Formula  Space group  Case  Method  Mean atomic volume [Å^3/atom]  measured
rhombohedral Sc₄Au₃In  R3̄m, #166  at 4.5 gigapascals  r²SCAN  19.3  -
rhombohedral Na₂TlBiBr₆  R3, #146  -  PET-OMat-S (machine-learned potential)  35.7  -
monoclinic Tl₂SnPbS₃  Cm, #8  -  LDA  25.5  -
rhombohedral Ca₂GaIO₆  R3, #146  -  LC-ωPBE  15.0  -
Sr2MnO2Cl2  I4/mmm  -  GGA-PBEsol  17.6  -
tetragonal CrPt₂Ni  P4/mmm, #123  -  GGA-PBEsol  13.2  -
alpha-dilithium oxide  -  (110) in-plane biaxial strain of +2.4%  r2SCAN+D3(BJ)-ATM  8.1  unstrained Li2O (Fm-3m): volume = 8.19 Å³/atom (diffraction)
hexagonal Sc₂TeSe  P6̄m2, #187  -  r²SCAN  23.1  -
monoclinic Cr₃Mo₂WB₆  C2, #5  -  GGA-PBEsol  9.2  -
beta-gallium sesquioxide  -  (100) in-plane biaxial strain of -2.4%  r²SCAN  10.3  unstrained Ga2O3 (C2/m): volume = 10.44 Å³/atom (273 K, diffraction)
tetragonal Ba₂HfZrO₆  P4/mmm, #123  -  r²SCAN  14.7  -
vacancy-ordered double perovskite cesium hexabromohafnate  -  -  MS-PBEl  42.1  -
tetragonal SrPtZn₂Si  I4mm, #107  -  r²SCAN  19.3  -
tetragonal LaCu₂Ga₂  I4/mmm, #139  -  PET-OMat-S (machine-learned potential)  18.7  -
rhombohedral Ba₂IrCu  R3m, #160  at 1 gigapascals  HSE03+SOC  33.9  -
rock-salt GaN  Fm-3m  +3% biaxial strain in the (110) plane  HSE  9.8  unstrained GaN (P63mc): volume = 11.52 Å³/atom (diffraction)